DFT results

[HSE06@PBE] Ca4Se3SO12 [Pm, No. 6]: calculated band gap E_g = 5.3 eV
[HSEsol] zinc-blende copper(I) chloride(1 1 0) [F-43m, No. 216], 9.6 Å film (remark: doubtful: the cells may differ in a second way, such as a distortion that only some of them made, so their differences needn't come from the stated change): calculated band gap E_g = 2.7 eV [experimental value: bulk CuCl (zincblende, F-43m): band gap = 3.4 eV]
[DFT (PBE)] α-nickel(II) sulfide(10-10) [P63/mmc, No. 194], 9.0 Å film: calculated band gap E_g = 0.0 eV [experimental value: bulk NiS (hexagonal NiAs-type, low-temperature phase, P63/mmc): band gap = 0.15 eV (single crystal, optical reflectivity)]
[HSE06@PBE] ordered Cd0.5Zn0.5S [P3m1, No. 156]: calculated band gap E_g = 2.3 eV
[DFT (PBEsol)] Ga3PAsSb(11-20) [P3m1, No. 156], 8.1 Å film: calculated band gap E_g = 0.8 eV
[DFT (PBE)] cristobalite-type germanium dioxide [P41212, No. 92]: calculated band gap E_g = 3.3 eV [experimental value: GeO2 (rutile, P42/mnm): optical gap = 5.35 eV (direct-allowed transition)]
[HSE06@PBE] SnGeSSe [Pmc21, No. 26], nanosheet, 1 layer: calculated band gap E_g = 1.6 eV
[r²SCAN0] hafnium germanate [F-43m, No. 216]: calculated band gap E_g = 7.3 eV
[GW (G0W0 from PBEsol)] ordered Ga0.2Al0.8As [I-4, No. 82]: calculated band gap E_g = 1.9 eV
[DFT (PBE)] TiWMoNi(1 1 0) [F-43m, No. 216], 6.6 Å film: calculated band gap E_g = 0.0 eV
[DFT (r2SCAN)] MnGaGe(1 0 0) [P4/nmm, No. 129], 7.9 Å film: calculated band gap E_g = 0.0 eV
[HSE03] La4N2S3 [Pnnm, No. 58]: calculated band gap E_g = 1.8 eV
[HSE06@PBE] antimonselite (antimony selenide), nanosheet, 2 layers: calculated band gap E_g = 1.2 eV [experimental value: bulk Sb2Se3 (Pnma): band gap = 1.2 eV (300 K)]
[DFT (r2SCAN)] TlInF6 [R-3, No. 148]: calculated band gap E_g = 3.3 eV
[revPBE] ordered CoGa0.5Al0.5(1 1 0) [P4/mmm, No. 123], 8.0 Å film: calculated band gap E_g = 0.0 eV
[DFT (PBE)] Al5N3As2(1 0 0) [I-4m2, No. 119], 5.3 Å film: calculated band gap E_g = 0.0 eV